Calculated properties

CaB$_2$S$_4$ (Cccm) by r2SCAN+rVV10 -> electron effective mass 0.57 m_e
AsF$_3$ (arsenic trifluoride) (Cmcm) by rVV10 (remark: doubtful: it relaxed to a cell whose proportions differ from the given one's by over 8%; without LO-TO splitting) -> highest zone-center phonon 586 cm-1
PtAl$_4$ (R$\bar{3}$m) by SevenNet-l3i5 (machine-learned potential) -> lowest optical phonon at the zone centre (negative if imaginary) 54.42 cm⁻¹
In$_4$Al$_2$P$_3$Sb$_3$ (P3m1) by mBEEF -> calculated band gap 0.00 eV
In2TeS4 (I4/m) by PET-OMAD-S (machine-learned potential) -> volume 25.1 Å³/atom
BeZn$_2$Se$_3$ (Imm2) by hybrid DFT (HSE06) -> calculated band gap 3.11 eV
SnCl$_2$ (stannous chloride) (C2/m), -1.2% equibiaxial strain in (100) by DD-RSH-CAM -> calculated smallest direct gap 3.745 eV [experiment: unstrained SnCl2 (Pnma): band gap 3.9 eV (300 K, diffuse reflectance)]
Sc2MoGa3 (R-3m) by hybrid DFT (HSE06) -> elastic Debye temperature 431.1 K